Calculated properties

Task: estimate the HISS result for MnCo6 [C2/m].
Answer: net spin moment 2.05 μB/atom

Q: What does r2SCAN give for orthorhombic InCo6Mn5 [Cmmm]?
A: The net spin moment is 1.68 μB/atom.

Q: What does SCAN+rVV10 give for tetragonal CoRb2CsO4 [I-4m2]?
A: The net spin moment is 0.50 μB/atom.

Task: estimate the PBEsol result for Fe4Co3PdB4 [Amm2] (+5.4% shear strain between [100] and [010]).
Answer: net spin moment 0.82 μB/atom

Task: estimate the CAM-B3LYP result for CsVAs2O7 [C2] (+4.5% biaxial strain in the (010) plane).
Answer: net spin moment 0.18 μB/atom

Task: estimate the BEEF-vdW result for MgHf2Ni9 [P4/mmm] (+1.6% biaxial strain in the (001) plane).
Answer: net spin moment 0.07 μB/atom

Task: estimate the vdW-DF result for monoclinic Mn5B2 [C2/c].
Answer: net spin moment 0.28 μB/atom

Q: What does BEEF-vdW give for Ba2MnSeO6 [P4/mmm] (remark: not the ground state)?
A: The net spin moment is 0.32 μB/atom.

Task: estimate the r²SCAN+D3(BJ) result for trigonal VTaSnS6 [P-31m] (remark: not the ground state).
Answer: net spin moment 0.13 μB/atom

Task: estimate the r2SCAN result for Hf2TiIrO8 [C2/m].
Answer: net spin moment 0.08 μB/atom

Q: What does MS1 give for PtNi6Au [P4/mmm]?
A: The net spin moment is 0.65 μB/atom.

Q: What does PBEsol give for tetragonal AlMn3Ta2 [P4/mmm] (-3.6% biaxial strain in the (110) plane)?
A: The net spin moment is 0.26 μB/atom.

Task: estimate the HSE06 result for monoclinic CoBaSeSO8 [Cm] (spins parallel).
Answer: net spin moment 0.25 μB/atom

Q: What does PBEsol give for rhombohedral PrLiS2 [R-3m]?
A: The net spin moment is 0.50 μB/atom.

Task: estimate the BEEF-vdW result for PtFe6Ni7 [P4/mmm].
Answer: net spin moment 1.47 μB/atom

Task: estimate the rVV10+U result for tetragonal ZnPr2Si [P4/mmm].
Answer: net spin moment 1.04 μB/atom

In experiments on FeCo2Ga (Fm-3m) at ambient pressure, the saturation moment per atom is 1.26 μB.
Q: What does PBEsol give for FeCo2Ga [Fm-3m] (at 1.5 GPa)?
A: The net spin moment is 1.25 μB/atom.

Q: What does OFR2 give for C15 Co2Sc (on the lattice of UCo2)?
A: The net spin moment is 0.58 μB/atom.

Q: What does MS-B86bl give for tetragonal Tl3Co2Mn [P4/mmm]?
A: The net spin moment is 0.96 μB/atom.

Q: What does HSE12 give for tetragonal Ga2Cu2Eu [P4/nmm]?
A: The net spin moment is 1.44 μB/atom.

In the lab, NiTiO3 (R-3) shows a saturation moment per atom of 0.446 μB (in a saturating field, 1.5 K, pulsed-field magnetisation).
Task: estimate the WC result for ilmenite NiTiO3 [R-3] (remark: not the ground state).
Answer: net spin moment 0.40 μB/atom

Q: What does PBEsol give for Fe6ZnGe [P4/mmm]?
A: The net spin moment is 1.71 μB/atom.

Task: estimate the rVV10 result for tetragonal CrCa2O3Cl [P4/nmm].
Answer: net spin moment 0.43 μB/atom

Task: estimate the HSE06 result for monoclinic MoZrTi2S8 [P2/m] (on the lattice of Ti2ZrMoSe8).
Answer: net spin moment 0.17 μB/atom